[AM05] Zr₆C₃O₂ (C2/m), neutral Zr vacancy (V_Zr) (site 2 of 2), periodic cell with 33 atoms: density of states within about 0.4 eV of the Fermi level = 0.299 states/eV per atom
[optB88-vdW] Ca2PtPd3Al4 (P-4m2), neutral Pt-on-Pd antisite (5-fold site), 30-atom cell: density of states within about 0.4 eV of the Fermi level = 0.484 states/eV per atom
[GGA-PBEsol] Zr2Si2TeSe (P4mm) (remark: doubtful): density of states within about 0.4 eV of the Fermi level = 0.180 states/eV per atom
[rVV10] Sr₄Pd₄Au₄As₄BiSb₃ (I4mm): density of states within about 0.4 eV of the Fermi level = 0.421 states/eV per atom
[HSE06 hybrid DFT] Al₄La (I4/mmm), neutral Al vacancy (V_Al) (4-fold site), periodic cell with 25 atoms: density of states within about 0.4 eV of the Fermi level = 0.390 states/eV per atom
[MS-B86bl] TiZrN₂ (I4₁/amd), neutral N vacancy (V_N), periodic cell with 32 atoms: density of states within about 0.4 eV of the Fermi level = 0.412 states/eV per atom
[AM05] Mn₃N₂ (manganese(II) nitride) (I4/mmm): density of states within about 0.4 eV of the Fermi level = 0.651 states/eV per atom, largest spin moment on one atom = 2.559 μB; vs lab value: ordered moment 3.4 μB (for Mn, 11 K, neutron powder diffraction)
[GGA-PBEsol] α-tantalum hemicarbide (P3̄m1), Ge-for-Ta substitution (Ge_Ta), 1 out of 18: density of states within about 0.4 eV of the Fermi level = 0.276 states/eV per atom
[OFR2] L12 SnPt₃ (Pm3̄m): density of states within about 0.4 eV of the Fermi level = 0.341 states/eV per atom
[GGA-PBEsol] Zr2V3Ru (P63/mmc), Ti substituting for Zr, 1 in 12: density of states within about 0.4 eV of the Fermi level = 1.035 states/eV per atom
[HSE06 hybrid DFT] Sn₃Cu₂Au (P3̄m1), Al-for-Sn substitution (Al_Sn) (site 2 of 3), 1 out of 18: density of states within about 0.4 eV of the Fermi level = 0.279 states/eV per atom
[r2SCAN meta-GGA] Pd₃Np (P6₃/mmc): density of states within about 0.4 eV of the Fermi level = 1.860 states/eV per atom, spin polarisation near the Fermi level = 93.40 %, largest spin moment on one atom = 3.530 μB; vs lab value: Pd3Np (Pm-3m): ordered moment 2 μB (for Np, neutron diffraction)